Calculations on C7H3F2N (P2_1/m, #11) (P = 6 GPa) with r2SCAN+D3(BJ) yield a mean atomic volume of 8.9 Å³ per atom. Experimentally, C7H3F2N (P21/m) at ambient pressure has a volume of 11.80 Å³/atom (172 K, diffraction). With SevenNet-l3i5 (machine-learned potential), we obtain for Sc2SeSi (R-3m, #166) a mean atomic volume of 20.5 Å³ per atom. Calculations on FePt9W2 (P4/mmm, #123) with DFT (PBEsol) yield a mean atomic volume of 14.9 Å³ per atom. Calculations on Cu2MnTiS4 (Fmm2) with r2SCAN meta-GGA yield a mean atomic volume of 19.2 Å³ per atom. With rVV10, we obtain for Hf4Se7Te (P3m1) (-3% biaxial strain in the (0001) plane) a mean atomic volume of 25.3 Å³ per atom. With rVV10, we obtain for C22H10Cl4N2 (P-1, #2) (P = 6 GPa) a mean atomic volume of 9.8 Å³ per atom. When C22H10Cl4N2 (P-1) at ambient pressure is measured, the volume is 12.57 Å³/atom (174 K, diffraction). With r2SCAN meta-GGA, we obtain for Al3As2BSb2 (Cmm2, #35) a mean atomic volume of 23.4 Å³ per atom. Calculations on BiSbTe3 (C2/m, #12) with rev-vdW-DF2 yield a mean atomic volume of 33.2 Å³ per atom.